{"formula": "Li4Cl3Br", "sg": "C2/m", "case": "+2.4% isotropic strain within the (010) plane", "xc": "DFT (PBE)", "volume [Å³/atom]": 19}
{"formula": "Pb3S2Se", "sg": "P3m1", "case": "at a pressure of 4 GPa", "xc": "MACE-MPA-0 (machine-learned potential)", "volume [Å³/atom]": 31}
{"formula": "RbAlO2", "sg": "Fd-3m", "xc": "r2SCAN meta-GGA", "volume [Å³/atom]": 16, "observed": "volume = 15.47 Å³/atom (diffraction)"}
{"formula": "TiNbN2", "sg": "R-3m", "xc": "r2SCAN meta-GGA", "volume [Å³/atom]": 10}
{"formula": "cubic perovskite BaZrO3", "xc": "DFT (PBE)", "volume [Å³/atom]": 15, "observed": "volume = 14.73 Å³/atom (diffraction)"}
{"formula": "KGaO2", "sg": "Fd-3m", "case": "at a pressure of 5 GPa", "xc": "DFT (PBEsol)", "volume [Å³/atom]": 17, "observed": "KGaO2 (Pbca) at ambient pressure: volume = 15.07 Å³/atom (diffraction)"}
{"formula": "moschelite (HgI)", "case": "at a pressure of 3 GPa", "xc": "r2SCAN+D3(BJ)", "volume [Å³/atom]": 32, "observed": "HgI (I4/mmm) at ambient pressure: volume = 35.39 Å³/atom (diffraction)"}
{"formula": "TaNbSe2Te2", "sg": "P3m1", "xc": "PBE+D3(BJ)", "volume [Å³/atom]": 24}
{"formula": "PbSi5C3Ge3", "sg": "P3m1", "xc": "DFT (PBEsol)", "volume [Å³/atom]": 16}
{"formula": "FeCoB", "sg": "Ima2", "case": "-3% biaxial strain in the (001) plane", "xc": "DFT (PBE)", "volume [Å³/atom]": 9}
{"formula": "Zr3SiO8", "sg": "P-43m", "case": "+3.6% uniaxial strain along [110]", "xc": "PET-OMat-S+D3(BJ) (machine-learned potential)", "volume [Å³/atom]": 11}
{"formula": "Ba2ScTaO6", "sg": "P4/mmm", "case": "under uniaxial strain of +0.5% in the [100] direction", "xc": "DFT (PBEsol)", "volume [Å³/atom]": 14}
{"formula": "GaAlP2", "sg": "P3m1", "xc": "MACE-MPA-0+D3(BJ) (machine-learned potential)", "volume [Å³/atom]": 20}
{"formula": "ScSn2", "sg": "Fd-3m", "xc": "DFT-LDA", "volume [Å³/atom]": 24}
{"formula": "NaCrSe2", "sg": "C2/m", "xc": "PET-OMat-S (machine-learned potential)", "remark": "not the ground state", "volume [Å³/atom]": 21, "observed": "NaCrSe2 (R-3m): volume = 20.34 Å³/atom (4 K, diffraction)"}
{"formula": "NbZrO4", "sg": "P-4m2", "case": "-0.5% biaxial strain in the (110) plane", "xc": "MACE-MPA-0 (machine-learned potential)", "volume [Å³/atom]": 11}
{"formula": "Ga5As4Sb", "sg": "Imm2", "case": "+1% biaxial strain in the (010) plane", "xc": "GFN1-xTB (tight binding)", "volume [Å³/atom]": 25}
{"formula": "Nb2O4Se", "sg": "C2/m", "case": "at 6 GPa", "xc": "DFT (PBEsol)", "volume [Å³/atom]": 20}
{"formula": "In6P2As3Sb", "sg": "Cm", "xc": "GFN1-xTB (tight binding)", "volume [Å³/atom]": 28}
{"formula": "4H-ZnSe", "xc": "DFT (PBE)", "volume [Å³/atom]": 24, "observed": "ZnSe (F-43m): volume = 22.76 Å³/atom (diffraction)"}
{"formula": "columbite TiO2", "xc": "MACE-MPA-0 (machine-learned potential)", "volume [Å³/atom]": 11, "observed": "TiO2 (P42/mnm): volume = 10.38 Å³/atom (diffraction)"}
{"formula": "MgZn4Se3Te2", "sg": "R3m", "xc": "DFT (PBEsol)", "volume [Å³/atom]": 25}
{"formula": "NaLiTa2S6", "sg": "Cmmm", "xc": "r2SCAN meta-GGA", "volume [Å³/atom]": 20}
{"formula": "In2ScAlO6", "sg": "P4/mmm", "case": "at a pressure of 10 GPa", "xc": "PET-OMAD-S (machine-learned potential)", "volume [Å³/atom]": 11}
{"formula": "Al4B4N4As3P", "sg": "P-6m2", "case": "+1.5% isotropic strain within the (0001) plane", "xc": "r2SCAN+D3(BJ)-ATM", "volume [Å³/atom]": 16}
{"formula": "WVN2", "sg": "C2/c", "xc": "r2SCAN meta-GGA", "volume [Å³/atom]": 9}
{"formula": "La2MnFeSi2", "sg": "P-4m2", "xc": "SevenNet-l3i5 (machine-learned potential)", "volume [Å³/atom]": 20}
{"formula": "Na2ZnGeO4", "sg": "P-3m1", "xc": "DFT (PBEsol)", "volume [Å³/atom]": 13, "observed": "Na2ZnGeO4 (Pc): volume = 13.26 Å³/atom (diffraction)"}
{"formula": "perovskite CsCdF3", "case": "+2% isotropic strain within the (111) plane", "xc": "PET-OMat-S (machine-learned potential)", "volume [Å³/atom]": 19}
{"formula": "211 MAX phase Zr2AlC", "xc": "MACE-MPA-0 (machine-learned potential)", "volume [Å³/atom]": 17}
{"formula": "SmCuGa3", "sg": "I-4m2", "xc": "r2SCAN meta-GGA", "volume [Å³/atom]": 19, "observed": "SmCuGa3 (I4mm): volume = 18.13 Å³/atom (293 K, diffraction)"}
{"formula": "HgZnTe2", "sg": "R3m", "case": "+3% isotropic strain within the (0001) plane", "xc": "DFT (PBEsol)", "volume [Å³/atom]": 32}